Simulation summary

| formula | space group | system | method | remark | result | lab value |
|---|---|---|---|---|---|---|
| BeZnGe2As4 | I-42m | Te substituting for As, 1 in 16 | r2SCAN | - | unit-cell parameter a 5.607 angstrom; lattice constant c 10.99 angstrom; avg. dopant–NN distance (4 neighbors) 2.614 angstrom; ΔV/V (per-atom volumes) 2.590 % | - |
| MnPd<sub>9</sub>Ni<sub>2</sub> intermetallic | P4/mmm | - | r2SCAN | - | unit-cell parameter a 3.850 angstrom; lattice constant c 11.56 angstrom | - |
| Ru<sub>6</sub>NiAl<sub>7</sub> intermetallic | R-3 | In<sub>Al</sub> (next to 2 Ni and 6 Ru), 1/14 substitution | r2SCAN | - | unit-cell parameter a 11.20 angstrom; lattice constant c 5.152 angstrom; avg. dopant–NN distance (8 neighbors) 2.630 angstrom; ΔV/V (per-atom volumes) 1.903 % | - |
| AgC4N3 | Cm | Mg substituting for Ag, 1 in 4 | r2SCAN+D3(BJ) | - | unit-cell parameter a 11.56 angstrom; unit-cell parameter b 7.756 angstrom; lattice constant c 6.072 angstrom; avg. dopant–NN distance (3 neighbors) 2.102 angstrom; ΔV/V (per-atom volumes) -4.868 % | - |
| hexagonal yttrium indate | P6<sub>3</sub>cm | Sr<sub>Y</sub> (site 2 of 2), 1/6 substitution | r2SCAN | - | unit-cell parameter a 6.351 angstrom; lattice constant c 12.31 angstrom; avg. dopant–NN distance (7 neighbors) 2.546 angstrom; ΔV/V (per-atom volumes) 2.037 % | - |
| hafnium niobium tungsten carbide (HfNbWC<sub>3</sub>) | P3m1 | - | r2SCAN | - | unit-cell parameter a 3.177 angstrom; lattice constant c 7.744 angstrom; ρ<sub>calc</sub> 12.05 g/cm³; average distance from each atom to its closest neighbor 2.226 angstrom; shortest nearest-neighbor distance 2.182 angstrom | - |
| InGa<sub>5</sub>As<sub>3</sub>Sb<sub>3</sub> | Pm | Hg<sub>Ga</sub> (site 5 of 5), 1/10 substitution | r2SCAN | - | unit-cell parameter a 7.332 angstrom; unit-cell parameter b 4.236 angstrom; lattice constant c 10.47 angstrom; avg. dopant–NN distance (4 neighbors) 2.675 angstrom; ΔV/V (per-atom volumes) 1.148 % | - |
| nickelous sulfate (NiSO<sub>4</sub>) | Cmcm | - | r2SCAN | not the ground state | unit-cell parameter a 5.164 angstrom; unit-cell parameter b 7.850 angstrom; lattice constant c 6.293 angstrom | a = 5.155, b = 7.842, c = 6.338 Å (diffraction, on the paper's own axes) |
| AgAl intermetallic | R-3m | Cd<sub>Al</sub> (next to 3 Ag and 9 Al), 1/16 substitution | r2SCAN | - | unit-cell parameter a 2.940 angstrom; lattice constant c 53.48 angstrom; avg. dopant–NN distance (12 neighbors) 2.894 angstrom; ΔV/V (per-atom volumes) 1.080 % | - |
| Ca2LaRuO6 | Pc, #7 | Sr at the Ca position (6-fold site), 1 in 8 | r2SCAN | not the ground state | unit-cell parameter a 5.610 angstrom; unit-cell parameter b 5.908 angstrom; lattice constant c 9.860 angstrom; avg. dopant–NN distance (6 neighbors) 2.393 angstrom; ΔV/V (per-atom volumes) 1.631 % | - |
| lead tin sulfide (Pb<sub>4</sub>SnS<sub>5</sub>) | R-3m | - | PBEsol | - | unit-cell parameter a 4.150 angstrom; lattice constant c 50.84 angstrom | - |
| calcium palladium antimonide (Ca<sub>6</sub>PdSb<sub>2</sub>) | P-62m | Bi<sub>Sb</sub>, 1/6 substitution | r2SCAN | - | unit-cell parameter a 8.345 angstrom; lattice constant c 4.537 angstrom; avg. dopant–NN distance (9 neighbors) 3.357 angstrom; ΔV/V (per-atom volumes) 0.576 % | - |
| In6AlN7 | R3m | Ge substituting for N (site 5 of 7), 3.57% Ge | r2SCAN | - | unit-cell parameter a 3.484 angstrom; lattice constant c 60.71 angstrom; avg. dopant–NN distance (4 neighbors) 2.469 angstrom; ΔV/V (per-atom volumes) 2.301 % | - |
| Bi<sub>2</sub>Sb<sub>2</sub>STe<sub>5</sub> | P-1 | P<sub>Sb</sub>, 1/6 substitution | rVV10 | - | unit-cell parameter a 4.357 angstrom; unit-cell parameter b 7.506 angstrom; lattice constant c 10.53 angstrom; avg. dopant–NN distance (6 neighbors) 3.055 angstrom; ΔV/V (per-atom volumes) -0.698 % | - |
| In<sub>4</sub>P<sub>3</sub>As | P3m1 | - | HSE06 | - | unit-cell parameter a 4.202 angstrom; lattice constant c 13.79 angstrom; ρ<sub>calc</sub> 4.938 g/cm³; average distance from each atom to its closest neighbor 2.569 angstrom; shortest nearest-neighbor distance 2.560 angstrom | - |
| Na<sub>2</sub>Ta<sub>2</sub>Se<sub>3</sub>Te | Cm | - | PBEsol | - | unit-cell parameter a 6.155 angstrom; unit-cell parameter b 3.555 angstrom; lattice constant c 15.32 angstrom; ρ<sub>calc</sub> 7.649 g/cm³; average distance from each atom to its closest neighbor 2.705 angstrom; average bond length from Ta to its 6 closest atoms 2.649 angstrom | - |
| dipotassium hexafluoronickelate (K<sub>2</sub>NiF<sub>6</sub>) | Fm-3m | - | HSE06 | - | unit-cell parameter a 8.206 angstrom | a = 8.11 Å (cubic) |
| vanadium manganese silicide (V<sub>5</sub>MnSi<sub>2</sub>) | P-4m2 | - | r2SCAN | - | unit-cell parameter a 4.609 angstrom; lattice constant c 4.632 angstrom | - |
| scandium indium aluminum nitride (Sc<sub>4</sub>In<sub>2</sub>AlN<sub>7</sub>) | C2/m | Pb<sub>Sc</sub> (site 2 of 2), 1/8 substitution | r2SCAN | - | unit-cell parameter a 14.02 angstrom; unit-cell parameter b 3.202 angstrom; lattice constant c 7.837 angstrom; avg. dopant–NN distance (6 neighbors) 2.393 angstrom; ΔV/V (per-atom volumes) 3.068 % | - |
| CdI2-type titanium(IV) telluride | - | Bi<sub>Te</sub>, 1/18 substitution | r2SCAN+D3(BJ) | - | unit-cell parameter a 3.776 angstrom; lattice constant c 6.536 angstrom; avg. dopant–NN distance (3 neighbors) 2.885 angstrom; ΔV/V (per-atom volumes) -0.314 % | - |
| B2 CoAl | Pm-3m | Hf substituting for Al, 3.7% Hf | r2SCAN | - | unit-cell parameter a 2.837 angstrom; avg. dopant–NN distance (8 neighbors) 2.514 angstrom; ΔV/V (per-atom volumes) 1.491 % | - |
| LiInP2O7 | P21 | - | HSE06 | - | unit-cell parameter a 4.950 angstrom; unit-cell parameter b 7.078 angstrom; lattice constant c 8.514 angstrom | - |
| gadolinium bismuth oxide (GdBiO<sub>3</sub>) | Cm | - | PBEsol | - | unit-cell parameter a 8.846 angstrom; unit-cell parameter b 8.630 angstrom; lattice constant c 4.425 angstrom | - |
| V2MnOs | P4/mmm | - | r2SCAN | - | unit-cell parameter a 2.928 angstrom; lattice constant c 5.891 angstrom; ρ<sub>calc</sub> 11.41 g/cm³; average distance from each atom to its closest neighbor 2.514 angstrom; average bond length from V to its 14 closest atoms 2.710 angstrom | - |